| Formula | Symmetry | Theory | Remark | Result | measured |
|---|---|---|---|---|---|
| YAgCs₂F₆ | Fm3̄m, cubic | DD-RSH-CAM with spin-orbit coupling | - | computed difference between the lowest direct and fundamental band gaps (E_dir − Eg) in DD-RSH-CAM 0.24 eV | - |
| NaTmPb2 | I4/mmm | r2SCAN | 4f levels left out | computed VBM–CBM gap 0.0 eV | - |
| Zr₅Te₄ | I4/m, tetragonal | r2SCAN+rVV10 | - | atomic volume 25 A^3/atom | volume 24.74 Å³/atom (293 K, diffraction) |
| RbAuCl2 | I-42m | r2SCAN+rVV10 | - | bulk elastic modulus 17 GPa | - |